Calculated properties

Task: estimate the SCAN result for delta2-molybdenum mononitride (+2.25% shear strain between [1-100] and [11-20]).
Answer: density of states within about 0.2 eV of the Fermi level 0.446 states/eV per atom and mean Fermi velocity 7.385 10⁵ m/s

Task: estimate the GFN1-xTB (tight binding) result for ordered MoS<sub>0.25</sub>Se<sub>1.75</sub> (P3m1).
Answer: calculated band gap 0.66 eV

Task: estimate the DFT-HSE06 result for O<sub>3</sub>SrV (Pm-3m) (on the lattice of SrMoO3).
Answer: largest spin moment on one atom 0.951 μB

Task: estimate the SevenNet-l3i5 (machine-learned potential) result for Bi<sub>2</sub>CuO<sub>6</sub> (P4<sub>2</sub>/mnm) (remark: without LO-TO splitting).
Answer: highest zone-center phonon 528 cm-1

Task: estimate the PET-MAD-S 1.6 (machine-learned potential) result for HfZrO4 (Cmmm).
Answer: volume 12.7 Å³/atom

Task: estimate the WC result for tetragonal K2SnCl6 (P4/mnc).
Answer: calculated smallest direct gap 2.667 eV

Task: estimate the DFT-PBE result for WMoSTe3 (P3m1) (remark: doubtful: the gap is so narrow that the bands may be inverted).
Answer: electron effective mass 0.83 m_e

Q: What does DFT (LDA) give for L12 Rh<sub>3</sub>Th?
A: The elastic constant C44 is 101.2 GPa, the Poisson's ratio (Hill average) is 0.308, the longitudinal speed of sound in a polycrystal is 4.932 km/s, the transverse speed of sound in a polycrystal is 2.596 km/s and the elastic Debye temperature is 339.6 K.

Task: estimate the PET-OMat-S (machine-learned potential) result for TiMoC (P3m1).
Answer: bulk modulus 210 GPa

Q: What does AM05 give for BeCd<sub>3</sub>S<sub>3</sub>Se (R3m)?
A: The calculated band gap is 1.57 eV.

Q: What does DFT-r2SCAN give for a nanosheet of copper(II) telluride (+1% biaxial strain in its plane)?
A: The density of states within about 0.2 eV of the Fermi level is 0.318 states/eV per atom.

Q: What does DFT-r2SCAN give for ordered In<sub>0.25</sub>Ga<sub>0.75</sub>P (P3m1)?
A: The elastic Debye temperature is 399.4 K.

Task: estimate the PBEsol+D3(BJ) result for indium monotelluride (P6<sub>3</sub>/mmc).
Answer: shear modulus (Hill average) 16.16 GPa, Young's modulus (Hill average) 41.11 GPa, elastic constant C11 56.49 GPa, elastic constant C12 20.08 GPa, elastic constant C13 16.13 GPa and elastic constant C33 53.29 GPa

Q: What does rigid-ion Morse (force field) give for Mg<sub>2</sub>O<sub>6</sub>SiSn (R3) (+3% uniaxial strain along [0001])?
A: The energy relative to the unstrained cell is 6.417 meV/atom and the uniaxial stress, positive in tension is 6.559 GPa.

Task: estimate the DFT-PBE result for Sn3GeSi2N8 (Pm) (remark: doubtful).
Answer: hole mass (harmonic mean over directions) 2.768 m_e

Q: What does DFT-PBE give for HfO<sub>6</sub>PbSr<sub>2</sub> (P4/mmm) (remark: without LO-TO splitting)?
A: The highest zone-center phonon is 731 cm-1.

Q: What does rev-vdW-DF2 give for ordered Mo<sub>0.5</sub>W<sub>0.5</sub>Se<sub>2</sub> (P-6m2)?
A: The volume is 20.6 Å³/atom.

Task: estimate the rev-vdW-DF2 result for hexagonal boron nitride (+1.5% uniaxial strain along [0001]).
Answer: volume 9.1 Å³/atom
Experiment gives unstrained BN (P63/mmc) a volume of 9.04 Å³/atom (diffraction).

Q: What does PET-OMat-S (machine-learned potential) give for CuNi<sub>3</sub>Zn<sub>4</sub> (I4/mmm)?
A: The volume is 12.2 Å³/atom.

Task: estimate the MACE-MPA-0 (machine-learned potential) result for N<sub>3</sub>NbTiV (C2/c).
Answer: volume 9.7 Å³/atom

Q: What does DFT-PBE give for spinel cadmium indium selenide (+2.4% uniaxial strain along [111])?
A: The calculated band gap is 0.00 eV.
Experiment gives unstrained CdIn2Se4 (α, P-42m) a band gap of 1.55 eV (indirect, photoconductivity).

Q: What does DFT-PBE give for BiNa<sub>2</sub>O<sub>6</sub>Sb (R3) (+2% biaxial strain in the (0001) plane, other dimensions held)?
A: The mean in-plane stress, positive in tension is 4.487 GPa.

Task: estimate the DFT-HSE06 result for LiNa<sub>2</sub>Ni<sub>3</sub>O<sub>6</sub> (P-1).
Answer: magnetic moment 0.25 μB/atom

Task: estimate the DFT-PBEsol result for Al<sub>3</sub>Co<sub>3</sub>TaTi (Pmm2) (at 3 GPa).
Answer: longest distance from Ta to its first shell of neighbours 2.770 Å and change in volume -1.664 %

Task: estimate the DFT-r2SCAN result for a nanosheet of vanadium diselenide.
Answer: lowest optical phonon at the zone centre (negative if imaginary) 145.7 cm⁻¹

Q: What does DFT-PBEsol give for HfPtS2Se2 (Pm) (+4.5% shear strain between [010] and [100])?
A: The electron effective mass is 0.50 m_e.

Task: estimate the LAK result for TiVSi2 (Cmmm) (at 4 GPa).
Answer: density of states at the Fermi level 0.568 states/eV per atom

Q: What does PET-OMAD-S (machine-learned potential) give for PbSiO3 (Pm-3m) (remark: without LO-TO splitting)?
A: The highest zone-center phonon is 538 cm-1.

Task: estimate the DFT-PBEsol result for cadmium sulphide (P6<sub>3</sub>mc).
Answer: volume 25.1 Å³/atom
As measured, CdS (F-43m) has a volume of 24.81 Å³/atom (diffraction).

Task: estimate the DFT-PBE result for lanthanum tantalate (Cmc2<sub>1</sub>).
Answer: calculated band gap 3.40 eV

Task: estimate the DFT-PBE result for CoCuHg<sub>4</sub>Zn<sub>4</sub> (Cmm2).
Answer: longest distance from Cu to its first shell of neighbours 2.791 Å

Task: estimate the DFT-PBEsol result for O<sub>6</sub>SnTi<sub>2</sub> (C2) (+0.5% biaxial strain in the (001) plane).
Answer: volume 19.0 Å³/atom